{"compound": "VTa3O10", "space_group": "No. 6", "method": "PBEsol", "lattice parameter a [Å]": 3.879, "b-axis length [Å]": 3.790, "c-axis lattice parameter [Å]": 12.71, "ρ [g cm⁻³]": 6.695, "mean nearest-neighbour (NN) spacing [Å]": 1.858, "conventional-cell β [degrees]": 90.22}
{"compound": "NiCoSi4", "space_group": "No. 166", "system": "ε = +2% along [11-20], all other strain components zero", "method": "PBEsol", "D(E) averaged from about 0.4 eV below to about 0.4 eV above E_F [states/eV per atom]": 0.217, "E_strained − E_unstrained [meV atom⁻¹]": 4.665, "uniaxial stress (tension positive) [GPa]": 5.849}
{"compound": "ZrWS4", "system": "free-standing 2D crystal", "method": "vdW-DF-cx", "D(E) averaged from about 0.2 eV below to about 0.2 eV above E_F [states/eV per atom]": 0.572}
{"compound": "MnZr6Te2", "space_group": "No. 189", "method": "HSE06", "theoretical band gap E_g [eV]": 0.0}
{"compound": "MoW2NbSi8", "space_group": "No. 65", "system": "under biaxial strain of -3% in the (100) plane", "method": "r²SCAN", "cell volume per atom [Å3/atom]": 13}
{"compound": "MoSiC2", "space_group": "P-4m2", "system": "+2% biaxial strain in the (001) plane", "method": "AM05", "D(E) averaged from about 0.2 eV below to about 0.2 eV above E_F [states/eV per atom]": 0.651, "average v_F [10⁵ m/s]": 3.995, "average in-plane normal stress (+ tensile, − compressive) [GPa]": 5.423}
{"compound": "MoNbS2Se2", "space_group": "No. 156", "method": "GFN1-xTB (tight binding)", "remark": "without LO-TO splitting", "highest-frequency Γ mode without LO–TO splitting [1/cm]": 355}
{"compound": "Sn2SiGe3", "space_group": "No. 156", "system": "under biaxial strain of +1.5% in the (0001) plane", "method": "r²SCAN", "cell volume per atom [Å3/atom]": 27}
{"compound": "BiSbSeTe2", "system": "free-standing 2D crystal, isotropic in-plane strain of +2%", "method": "HSE06", "theoretical band gap E_g [eV]": 1.0}
{"compound": "Ce2CuS4", "space_group": "I4/mmm", "method": "MACE-MPA-0 (machine-learned potential)", "lowest zone-centre optic mode frequency (negative when imaginary) [1/cm]": -121.2}
{"compound": "MoHfO5", "space_group": "No. 6", "system": "uniaxial [100] strain of -4.5%", "method": "r²SCAN", "theoretical band gap E_g [eV]": 0.0}
{"compound": "Al2GaAs2Sb", "space_group": "No. 8", "method": "MACE-MPA-0+D3(BJ) (machine-learned potential)", "cell volume per atom [Å3/atom]": 25}
{"compound": "SnCdCu2O4", "space_group": "No. 164", "system": "under biaxial strain of +3.6% in the (0001) plane", "method": "PET-OMat-S (machine-learned potential)", "E_strained − E_unstrained [meV atom⁻¹]": 14.09, "average in-plane normal stress (+ tensile, − compressive) [GPa]": 3.985}
{"compound": "NbWS4", "space_group": "No. 187", "method": "SCAN", "remark": "doubtful: it includes the strain energy of another functional's geometry", "heat of formation [eV/atom]": -1.0}
{"compound": "BiCoO3", "space_group": "R3c", "system": "-1% biaxial strain in the (0001) plane", "method": "PBEsol", "lattice parameter a [Å]": 5.352, "c-axis lattice parameter [Å]": 13.01, "ρ [g cm⁻³]": 9.754, "mean nearest-neighbour (NN) spacing [Å]": 1.996, "shortest bond length from Co to its first coordination sphere [Å]": 1.908, "distance from Co to its farthest first-shell neighbor [Å]": 1.948}
{"compound": "2H-ZnS", "experimental value": "ZnS (phase not stated): formation enthalpy = -206 kJ/mol (298 K)", "method": "LDA", "heat of formation [eV/atom]": -0.9}
{"compound": "VTi2HfN4", "space_group": "No. 10", "system": "using the HfTi2NbN4 cell parameters", "method": "AM05", "D(E) averaged from about 0.2 eV below to about 0.2 eV above E_F [states/eV per atom]": 0.473, "degree of spin polarisation around E_F [%]": -1.20, "maximum spin magnetic moment on a single atom [μB]": 0.862}
{"compound": "CoMgTe2", "space_group": "No. 115", "method": "revPBE", "remark": "not the ground state; doubtful", "elastic stiffness c33 [GPa]": 48.31, "elastic stiffness c44 [GPa]": 16.84, "maximum spin magnetic moment on a single atom [μB]": 2.429, "Poisson's ratio (Hill)": 0.339, "longitudinal wave speed c_L in a polycrystal [km/s]": 3.546, "aggregate shear-wave velocity V_S [km/s]": 1.750}
{"compound": "Pb5SSe2Te2", "space_group": "No. 160", "method": "PET-OMat-S (machine-learned potential)", "heat of formation [eV/atom]": -0.5}
{"compound": "ReTe2", "space_group": "P63/mmc", "method": "TPSS", "D(E) averaged from about 0.2 eV below to about 0.2 eV above E_F [states/eV per atom]": 0.884}
{"compound": "MnFe5", "space_group": "P-3m1", "method": "r²SCAN", "magnetization M [Bohr magnetons per atom]": 2.0}
{"compound": "ZnPtTi2", "space_group": "No. 99", "method": "PBE", "lattice parameter a [Å]": 3.230, "c-axis lattice parameter [Å]": 6.051, "ρ [g cm⁻³]": 9.370, "mean nearest-neighbour (NN) spacing [Å]": 2.707}
{"compound": "zinc-blende AlN", "system": "under 3 GPa", "experimental value": "AlN (P63mc) at ambient pressure: volume = 10.43 Å³/atom (diffraction)", "method": "PBE", "cell volume per atom [Å3/atom]": 10}
{"compound": "CoPdNi2Ge4", "space_group": "Pm", "method": "LDA", "heat of formation [eV/atom]": -0.4}
{"compound": "WMo3S8", "space_group": "Pmm2", "method": "r²SCAN+D3(BJ)", "cell volume per atom [Å3/atom]": 18}
{"compound": "SnMo6S8 Chevrel phase", "system": "under biaxial strain of +0.8% in the (10-10) plane", "experimental value": "unstrained SnMo6S8 (R-3): volume = 18.43 Å³/atom (diffraction)", "method": "PBEsol", "cell volume per atom [Å3/atom]": 18}
{"compound": "BiBeLi", "space_group": "No. 194", "method": "GW (G0W0@PBE)", "theoretical band gap E_g [eV]": 1.2}
{"compound": "HgNdMgRb", "space_group": "No. 216", "method": "PBEsol", "remark": "not the ground state; doubtful: the cells may be in different spin or electronic states, so their differences needn't come from the stated change", "heat of formation [eV/atom]": 0.2}
{"compound": "SC16 GaAs", "space_group": "Pa-3", "experimental value": "GaAs (phase not stated): bulk modulus = 75.5 GPa (298 K, cubic, from single-crystal elastic constants)", "method": "PBEsol+D3(BJ)", "bulk modulus B [GPa]": 74}
{"compound": "NbBiSr2O6", "space_group": "No. 123", "method": "SevenNet-0 (machine-learned potential)", "cell volume per atom [Å3/atom]": 16}
{"compound": "spinel Rh2CuSe4", "system": "under 15 GPa", "method": "r²SCAN", "D(E) averaged from about 0.4 eV below to about 0.4 eV above E_F [states/eV per atom]": 0.398}
{"compound": "PbSi9", "space_group": "I-4", "method": "PBE", "lowest zone-centre optic mode frequency (negative when imaginary) [1/cm]": 96.93}